DFT results

PBEsol predicts that cubic Pt6AuMn [#225] (remark: not the ground state; doubtful) has a density of states within about 0.2 eV of the Fermi level of 0.989 states/eV per atom.
r²SCAN predicts that tetragonal ZrAu [#129] has a volume of 19.9 Å³/atom.
PBEsol predicts that wurtzite BP [P63mc] (+1.6% uniaxial strain along [11-20]) (remark: without LO-TO splitting) has a top optical phonon of 802 cm-1. In the lab, unstrained BP (zinc blende, F-43m) shows a highest zone-centre phonon of 794 cm⁻¹ (300 K, Raman scattering).
r²SCAN predicts that Ga4AlP4Sb [Imm2] (-3% biaxial strain in the (001) plane, other dimensions held) has an energy relative to the unstrained cell of 23.90 meV/atom and a mean in-plane stress, positive in tension of -6.243 GPa.
r²SCAN predicts that alpha-Si3N4 has an energy of formation of -1.28 eV/atom. Measurements on Si3N4 (P31c) find a formation enthalpy of -828.9 kJ/mol (α).
PBEsol gives rhombohedral Ga3Al2NSb4 [#160] a calculated band gap of 0.00 eV.
optB86b-vdW gives hexagonal YNbN2 [#194] (+1.5% biaxial strain in the (0001) plane) an energy relative to the unstrained cell of 8.227 meV/atom and a mean in-plane stress, positive in tension of 7.298 GPa.
PBEsol gives tetragonal LuTeCl [#129] an energy of formation of -1.66 eV/atom.